spinel Ni2GeO4: theory against experiment

Curie-Weiss temperature. Calculations give 7.2 K with r2SCAN+U. Measurements give -15 K (spinel), -6 K (cubic) and -200 K (spinel, approximate, Curie-Weiss fit above 900 K, magnetic susceptibility).

Longitudinal speed of sound. Calculations give 7.366 km/s with r²SCAN, 7.077 km/s with PBEsol, 7.39 km/s with r2SCAN+U, 7.386 km/s with HSE06 and 7.39 km/s with r2SCAN+U, from the elastic constants. Experiment gives 7.14 km/s (spinel, polycrystal).

Bulk modulus. Calculations give 213 GPa with r2SCAN+U+rVV10, 208 GPa with r2SCAN+U, 206.9 GPa with HSE06, 210 GPa with r²SCAN and 206.5 GPa with PBEsol. In the lab it is 203 GPa.

Transverse speed of sound. Calculations give 3.89 km/s with r2SCAN+U, 3.829 km/s with r²SCAN, 3.909 km/s with HSE06, 3.89 km/s with r2SCAN+U, from the elastic constants and 3.501 km/s with PBEsol. In the lab it is 3.93 km/s (spinel, polycrystal).

Lattice constant a. Calculations give 8.23 Å with HSE06, 8.2 Å with PBEsol, 8.313 Å with PBE+U, 8.222 Å with r²SCAN and 8.315 Å with PBE. Experiment gives 8.2 Å (spinel), 8.221 Å (spinel), 8.216 Å (8 K, synchrotron powder XRD) and 8.218 Å (powder XRD).